Computed values

IrSi4Ti3 [Pm] by PBE → density of states within about 0.2 eV of the Fermi level 0.553 states/eV per atom
LaLuO7Si2 [C2] by PBE → calculated smallest direct gap 4.784 eV
GaInS3 [P63/mmc] by WC (remark: doubtful: it includes the strain energy of another functional's geometry) → energy of formation -0.50 eV per atom
Cd2Cl3Ge2N3 [R3] by PET-OMAD-S (machine-learned potential) → energy of formation -0.25 eV per atom
MgO [Fm-3m], -2.4% biaxial strain in the (001) plane, other dimensions held by PBE (remark: without LO-TO splitting) → top optical phonon 445 cm⁻¹ [experimental value: unstrained MgO (rocksalt, Fm-3m): highest zone-centre phonon 401 cm⁻¹ (powder, IR absorption)]
CoNb2Ru [P4/mmm] by MACE-MPA-0 (machine-learned potential) (remark: doubtful: it relaxed to a cell whose proportions differ from the given one's by over 8%) → bulk modulus 202 GPa
Fe3Co2 [I4/mmm], +2.25% biaxial strain in the (001) plane by PBEsol (remark: doubtful) → density of states within about 0.2 eV of the Fermi level 0.690 states/eV per atom, spin polarisation near the Fermi level -57.93 %, largest spin moment on one atom 2.720 μB, energy relative to the unstrained cell 9.476 meV/atom
C2PdRb2 [P-3m1] by PBEsol → volume 25.7 Å³ per atom [experimental value: volume 26.30 Å³/atom (diffraction)]
C3Mo2N3Nb4 [P3m1] by PBE → energy of formation -0.65 eV per atom
CdZn2S3 [P3m1] by TPSS → mean electron mass 0.16 electron masses
MoN2Ti [P-6m2], -1.5% biaxial strain in the (0001) plane, other dimensions held by r2SCAN → mean distance to the nearest neighbour 2.106 Å, shortest distance from Mo to its first shell of neighbours 2.149 Å, longest distance from Mo to its first shell of neighbours 2.178 Å
CsF6RbSn [P3m1], +1% biaxial strain in the (10-10) plane by LDA → volume 16.0 Å³ per atom
Nb3Tl [Pm-3n] by PW91 → density of states within about 0.2 eV of the Fermi level 1.438 states/eV per atom
ordered Mg0.5Zn0.5O [R-3m], -2% biaxial strain in the (0001) plane by PBE → mean electron mass 0.28 electron masses
CdMg2O4Zn [P3m1], at 3 GPa by GW (G0W0 from PBEsol) → calculated smallest direct gap 2.203 eV
Cu15Al4 [P4/mmm], +4.5% biaxial strain in the (001) plane by PET-OMat-S (machine-learned potential) → energy relative to the unstrained cell 9.245 meV/atom, mean in-plane stress, positive in tension 2.036 GPa